Computed values

Crystal, Space group, System, experimental value, Method, Remark, Result
indium(II) sulfide, #58, temperature: 300, -, Boltzmann equation in PBEsol, relaxed again to an a axis 7% shorter than its try's, "PBEsol-BTE ⟨κ_lat⟩ at room temperature 4.13 W m⁻¹ K⁻¹; smallest eigenvalue of κ_lat (PBEsol, phonon BTE, T = 300 K) 2.37 W m⁻¹ K⁻¹; ratio of κph in the most conductive direction to that in the least conductive (300 K, Boltzmann equation, PBEsol) 2.48; PBEsol-BTE average phonon linewidth normalized by frequency at room temperature 2.27 %; interband tunnelling share of κ_lat at room temperature (Boltzmann equation, PBEsol functional) 2.52 %"
TiSn4O10, P42/mnm, temperature: 300, -, Boltzmann equation in PBEsol, -, "PBEsol-BTE ⟨κ_lat⟩ at room temperature 16.72 W m⁻¹ K⁻¹; smallest eigenvalue of κ_lat (PBEsol, phonon BTE, T = 300 K) 15.85 W m⁻¹ K⁻¹; ratio of κph in the most conductive direction to that in the least conductive (300 K, Boltzmann equation, PBEsol) 1.17; PBEsol-BTE average phonon linewidth normalized by frequency at room temperature 1.37 %; interband tunnelling share of κ_lat at room temperature (Boltzmann equation, PBEsol functional) 3.72 %"
chalcopyrite copper gallium ditelluride, -, temperature: 300, "thermal conductivity = 6.7 W/(m K) (300 K, less the electrons' part, lattice part)", Boltzmann equation in PBEsol, -, "PBEsol-BTE ⟨κ_lat⟩ at room temperature 12.87 W m⁻¹ K⁻¹; smallest eigenvalue of κ_lat (PBEsol, phonon BTE, T = 300 K) 12.84 W m⁻¹ K⁻¹; ratio of κph in the most conductive direction to that in the least conductive (300 K, Boltzmann equation, PBEsol) 1.00; PBEsol-BTE average phonon linewidth normalized by frequency at room temperature 1.03 %; interband tunnelling share of κ_lat at room temperature (Boltzmann equation, PBEsol functional) 1.41 %"
Mg4ZnO5, C2/m, temperature: 300, -, Boltzmann equation in PBEsol, -, "PBEsol-BTE ⟨κ_lat⟩ at room temperature 14.11 W m⁻¹ K⁻¹; smallest eigenvalue of κ_lat (PBEsol, phonon BTE, T = 300 K) 9.85 W m⁻¹ K⁻¹; ratio of κph in the most conductive direction to that in the least conductive (300 K, Boltzmann equation, PBEsol) 1.86; PBEsol-BTE average phonon linewidth normalized by frequency at room temperature 1.58 %; interband tunnelling share of κ_lat at room temperature (Boltzmann equation, PBEsol functional) 5.35 %"
SnHgAs2, #122, temperature: 300, -, Boltzmann equation in PBEsol, without scattering by electrons, "PBEsol-BTE ⟨κ_lat⟩ at room temperature 1.37 W m⁻¹ K⁻¹; smallest eigenvalue of κ_lat (PBEsol, phonon BTE, T = 300 K) 1.37 W m⁻¹ K⁻¹; ratio of κph in the most conductive direction to that in the least conductive (300 K, Boltzmann equation, PBEsol) 1.01"
InSc3S6, #146, temperature: 300, -, Boltzmann equation in PBEsol, -, "PBEsol-BTE ⟨κ_lat⟩ at room temperature 2.58 W m⁻¹ K⁻¹; smallest eigenvalue of κ_lat (PBEsol, phonon BTE, T = 300 K) 2.42 W m⁻¹ K⁻¹; ratio of κph in the most conductive direction to that in the least conductive (300 K, Boltzmann equation, PBEsol) 1.20; PBEsol-BTE average phonon linewidth normalized by frequency at room temperature 2.69 %; interband tunnelling share of κ_lat at room temperature (Boltzmann equation, PBEsol functional) 11.97 %"
hexagonal cadmium(II) sulfide, -, temperature: 300, thermal conductivity = 16 W/(m K) (300 K), Boltzmann equation in PBEsol, -, "PBEsol-BTE ⟨κ_lat⟩ at room temperature 12.71 W m⁻¹ K⁻¹; smallest eigenvalue of κ_lat (PBEsol, phonon BTE, T = 300 K) 12.31 W m⁻¹ K⁻¹; ratio of κph in the most conductive direction to that in the least conductive (300 K, Boltzmann equation, PBEsol) 1.10; PBEsol-BTE average phonon linewidth normalized by frequency at room temperature 0.78 %; interband tunnelling share of κ_lat at room temperature (Boltzmann equation, PBEsol functional) 0.33 %"
Be2ZnTe3, #9, temperature: 300, -, Boltzmann equation in PBEsol, -, "PBEsol-BTE ⟨κ_lat⟩ at room temperature 18.41 W m⁻¹ K⁻¹; smallest eigenvalue of κ_lat (PBEsol, phonon BTE, T = 300 K) 16.88 W m⁻¹ K⁻¹; ratio of κph in the most conductive direction to that in the least conductive (300 K, Boltzmann equation, PBEsol) 1.17; PBEsol-BTE average phonon linewidth normalized by frequency at room temperature 0.52 %; interband tunnelling share of κ_lat at room temperature (Boltzmann equation, PBEsol functional) 0.50 %"